DFT results

- KHS$_{4}$ (P-1, no. 2): r2SCAN+rVV10 shifted to the HSE06 gap n$_{∞}$ 1.99, electronic part of the relative permittivity (ε$_{el}$) 3.96, refractive index at 589 nm 2.11, long-wavelength birefringence 0.508, refractive-index anisotropy at 589 nm 0.675, optical absorption edge at 1 μm⁻¹ (direct transitions only) 2.97 eV
- CsAgScCl6 (C2): r2SCAN+rVV10 shifted to the HSE06 gap n(589 nm) at 37° from the a axis 1.59, refractive index (589 nm, 41° from c) 2.01, refractive index at 589 nm for light polarized along b 2.19
- KAuO2 (Cmcm): r²SCAN hole mass parallel to the c-axis 1.1 m_e, hole effective mass along b 6.5 m_e, effective hole mass parallel to a 27 m_e
- ZnCd$_{3}$O$_{4}$ (Pmn2$_{1}$, no. 31): r2SCAN + spin-orbit coupling spin splitting of the valence band 1 meV, α (VB spin splitting) 0.14 eV Å, CB spin splitting 0.00 meV, k-linear conduction-band spin-splitting coefficient 0.06 eV Å
- Fe$_{6}$HfGe$_{6}$ (Immm, no. 71): r²SCAN density of electronic states at ε$_{F}$ 0.39 per eV per atom
- Mo2CrB2 (P4/mbm): r²SCAN mean Cr spin moment together with the spin it induces in its surroundings 1.07 μB
- SnCrRb$_{2}$Br$_{6}$ (I4/mmm, no. 139): r2SCAN+U+rVV10 ρλ product along the least favorable axis 130 ×10⁻¹⁶ Ω m²
- TaTlOI$_{4}$ (C2, no. 5): r2SCAN+rVV10 m$_{e}$* 0.65 m_e
- Bi$_{2}$Cs$_{5}$At (I4/mcm, no. 140): r2SCAN+rVV10 number of electrons in occupied 5p states per Cs atom 6.0, cesium 5p band centre (filled states only, valence band top at zero) -10.16 eV, number of electrons in occupied 6s states per Bi atom 1.8, bismuth 6s band centre (filled states only, valence band top at zero) -9.65 eV, number of electrons in occupied 6p states per Bi atom 4.3, bismuth 6p band centre (filled states only, valence band top at zero) -0.94 eV
- LaRbP$_{2}$S$_{6}$ (P2$_{1}$/c, no. 14): r2SCAN+rVV10 number of electrons in occupied 4p states per Rb atom 6.0, rubidium 4p band centre (filled states only, valence band top at zero) -9.55 eV, number of electrons in occupied 5d states per La atom 1.7, number of electrons in occupied 4f states per La atom 0.2, lanthanum 4f band centre (filled states only, valence band top at zero) -1.12 eV, number of electrons in occupied 3p states per P atom 2.9
- TiInRb$_{2}$I$_{6}$ (P-1, no. 2): r2SCAN+U+rVV10 number of electrons in occupied 4p states per Rb atom 6.0, rubidium 4p band centre (filled states only, valence band top at zero) -10.92 eV, number of electrons in occupied 5s states per In atom 1.9, indium 5s band centre (filled states only, valence band top at zero) -2.87 eV, number of electrons in occupied 5p states per In atom 1.1, number of electrons in occupied 3d states per Ti atom 2.5
- Zn$_{2}$NdPrSb$_{2}$O$_{2}$ (P4mm, no. 99): r²SCAN ΔH$_{f}$ -1.84 eV/atom
- CaSi2 (P4332): r²SCAN plasma energy ħω_p 1.73 eV, RMS Fermi velocity 2.95 ×10⁵ m/s, ρλ 56.4 ×10⁻¹⁶ Ω m²
- SrCa5Ag6 (P2/m): r²SCAN ε$_{1}$ at 633 nm -6.6, imaginary permittivity ε″ at 633 nm 12
- SnPdPr (P-62m, no. 189): r²SCAN volume per atom 23.4 Å³ per atom [observed: SnPdPr (Pnma): volume = 23.26 Å³/atom (diffraction)]
- VSbF$_{2}$ (C2/m, no. 12): r2SCAN+U+rVV10 mean Bader basin volume V$_{Bader}$ of V 10.7 Å³, mean Bader basin volume V$_{Bader}$ of Sb 35.3 Å³, mean Bader basin volume V$_{Bader}$ of F 13.9 Å³